Simulation summary

Calculations on the neutral point defect V_Ba in Ba1 Co1 F6 (space group R-3m, No. 166) (supercell of 32 atoms) with r2SCAN+rVV10 yield a theoretical largest gap near E_F of 0.340 eV and a theoretical energy separation between the highest filled and lowest empty states of 0.000 eV. With DD-r2SCANH, we obtain for the neutral point defect V_Mg (site 1 of 3) in Mg5 Ni1 O6 (space group C2/m, No. 12) (supercell of 36 atoms) (remark: doubtful) a theoretical largest gap near E_F of 1.699 eV. Calculations on Cd1 I1 Sb1 Se2 (space group C2/m, No. 12) with HSE06 yield a theoretical largest gap near E_F of 1.748 eV and a theoretical energy separation between the highest filled and lowest empty states of 1.748 eV. In the lab, undoped MgGeO3 (Pbca) shows an optical gap of 5.68 eV (polycrystal, 295 K, diffuse reflectance). With HSE06, we obtain for Lu substituting for Mg in ilmenite-type MgGeO3 (space group R-3) (1 in 8) a theoretical largest gap near E_F of 5.196 eV and a theoretical energy separation between the highest filled and lowest empty states of 0.000 eV. Calculations on ScZnRhO4 (space group Imma) with HSE06 yield a theoretical largest gap near E_F of 2.642 eV and a theoretical energy separation between the highest filled and lowest empty states of 2.642 eV. When CsK2Sb (cubic, Fm-3m) is measured, the band gap is 1.0 eV (p-type photocathode). Calculations on As substituting for Sb in CsK2Sb (space group Fm-3m) (1 in 8) with PBEsol yield a theoretical largest gap near E_F of 1.016 eV and a theoretical energy separation between the highest filled and lowest empty states of 1.016 eV. With r²SCAN, we obtain for the point defect Ru_Fe in Be4 Fe1 Si1 (space group F-43m, No. 216) (1/8 substitution) a theoretical largest gap near E_F of 0.857 eV and a theoretical energy separation between the highest filled and lowest empty states of 0.857 eV. With GAM, we obtain for In substituting for Sr in SrZrO3 (space group Pnma) (1 in 8) a theoretical largest gap near E_F of 2.007 eV and a theoretical energy separation between the highest filled and lowest empty states of 0.680 eV. With r2SCANh, we obtain for Na3Tl2Br5 (space group C2/m) a theoretical largest gap near E_F of 4.385 eV and a theoretical energy separation between the highest filled and lowest empty states of 4.385 eV. Calculations on the neutral point defect V_Sn in Br6 Cd2 Sn1 (space group C2/m, No. 12) (supercell of 36 atoms) with revPBE0 (remark: doubtful) yield a theoretical largest gap near E_F of 2.308 eV. With TPSSh, we obtain for Ag2 As1 Cu1 O4 (space group P1, No. 1) a theoretical largest gap near E_F of 0.768 eV and a theoretical energy separation between the highest filled and lowest empty states of 0.768 eV. With HISS, we obtain for the point defect N_O (site 4 of 8) in Hf3 O8 Ti1 (space group Pm, No. 6) (1/32 substitution) (remark: doubtful: the cell isn't fully relaxed) a theoretical largest gap near E_F of 3.390 eV, a theoretical energy separation between the highest filled and lowest empty states of 3.390 eV, a M_tot per cell of 1 μ_B and a highest spin magnetic moment among all atomic sites of 0.744 μ_B. Calculations on a neutral S vacancy in KFeSSe (space group P2) (32-atom cell) with HSE06 yield a theoretical largest gap near E_F of 2.171 eV, a theoretical energy separation between the highest filled and lowest empty states of 2.171 eV, a M_tot per cell of 0.000 μ_B and a highest spin magnetic moment among all atomic sites of 3.719 μ_B. In experiments on undoped ZnP2 (beta, monoclinic, P21/c), the band gap is 1.6 eV (exciton optical spectroscopy). With HSE06, we obtain for the point defect Cd_Zn (site 1 of 2) in beta-ZnP2 (1/8 substitution) a theoretical largest gap near E_F of 1.343 eV and a theoretical energy separation between the highest filled and lowest empty states of 1.343 eV. With HSE06, we obtain for the neutral point defect In_Y (site 3 of 3) in Ga2 In3 N8 Y3 (space group Pm, No. 6) (supercell of 32 atoms) a theoretical largest gap near E_F of 1.643 eV and a theoretical energy separation between the highest filled and lowest empty states of 1.643 eV. With DD-RSH-CAM, we obtain for C2 Mg1 (space group P4_2/mnm, No. 136) a theoretical largest gap near E_F of 4.896 eV and a theoretical energy separation between the highest filled and lowest empty states of 4.896 eV. With PBEsol+D3, we obtain for Cs1 Si1 Te3 (space group Cc, No. 9) a theoretical largest gap near E_F of 1.406 eV and a theoretical energy separation between the highest filled and lowest empty states of 1.406 eV. With HSE06, we obtain for the point defect Pb_Bi in At1 Bi2 Lu1 O4 (space group P4/mmm, No. 123) (1/8 substitution) a theoretical largest gap near E_F of 1.423 eV and a theoretical energy separation between the highest filled and lowest empty states of 0.000 eV. Calculations on the point defect Cd_Hg in Hg1 Li2 Sn1 Te4 (space group I-42m, No. 121) (1/4 substitution) with r2SCANh yield a theoretical largest gap near E_F of 1.372 eV and a theoretical energy separation between the highest filled and lowest empty states of 1.372 eV. In experiments on Al0.25Ga0.25In0.5P (alloy, F-43m), the band gap is 2.25 eV (disordered alloy, at direct-indirect crossover composition). With mBEEF, we obtain for Al1 Ga1 In2 P4 (space group Pc, No. 7) a theoretical largest gap near E_F of 1.732 eV and a theoretical energy separation between the highest filled and lowest empty states of 1.732 eV. Calculations on the point defect O_N (site 3 of 3) in Al1 In4 N5 (space group I-4m2, No. 119) (1/25 substitution) with HSE06 yield a theoretical largest gap near E_F of 0.781 eV and a theoretical energy separation between the highest filled and lowest empty states of 0.000 eV. With PBEsol, we obtain for the point defect Sn_S in Ag4 O4 S1 Te1 (space group P2_13, No. 198) (1/4 substitution) a theoretical largest gap near E_F of 0.540 eV and a theoretical energy separation between the highest filled and lowest empty states of 0.000 eV. Calculations on Mg substituting for Zn in RbAgZnSe2 (space group C2/m) (1 in 6) with HSE06 yield a theoretical largest gap near E_F of 2.520 eV and a theoretical energy separation between the highest filled and lowest empty states of 2.520 eV. Experiment gives undoped Cu2ZnSiS4 (orthorhombic, wurtzite-derived, Pmn21) a band gap of 2.94 eV. With HSE06, we obtain for the point defect Sb_Zn in wurtz-stannite Cu2ZnSiS4 (1/4 substitution) a theoretical largest gap near E_F of 1.085 eV, a theoretical energy separation between the highest filled and lowest empty states of 1.085 eV, a M_tot per cell of 1 μ_B and a highest spin magnetic moment among all atomic sites of 0.324 μ_B.